We ran PBEsol on Pt2SbAs in P-6m2 (+2% biaxial strain in the (0001) plane, other dimensions held) and found that its calculated band gap is 0.00 eV.
We ran AM05 on Al2 Lu1 O6 Sc1 in I-42m and found that its volume is 9.5 Å³ per atom.
When C1 Hf1 N1 Ti1 in R3m is calculated with PBE, the density of states within about 0.2 eV of the Fermi level is 0.311 states/eV per atom and the mean Fermi velocity is 6.438 10⁵ m/s.
We ran PBE on chalcopyrite CuAlS2 (+1% uniaxial strain along [100]) and found that its volume is 18.8 Å³ per atom. In the lab, unstrained CuAlS2 (I-42d) shows a volume of 18.57 Å³/atom (diffraction).
We ran PET-OMAD-S (machine-learned potential) on Br4 Cs6 O1 in R-3c and found that its volume is 41.3 Å³ per atom.
We ran MACE-MPA-0+D3(BJ) (machine-learned potential) on bayerite H3AlO3 in P21/c (-3% biaxial strain in the (100) plane) and found that its energy relative to the unstrained cell is 10.36 meV/atom and its mean in-plane stress, positive in tension is -7.847 GPa.
When Pt1 Te1 in R-3m (+0.5% biaxial strain in the (0001) plane) is calculated with vdW-DF-cx, the calculated band gap is 0.00 eV. As measured, unstrained Pt1 Te1 (R-3m) has a band gap of 0 eV (a metal, no gap).
We ran PBEsol on Bi1 O4 Ta1 in Cmmm (remark: doubtful) and found that its mean electron mass is 0.60 electron masses.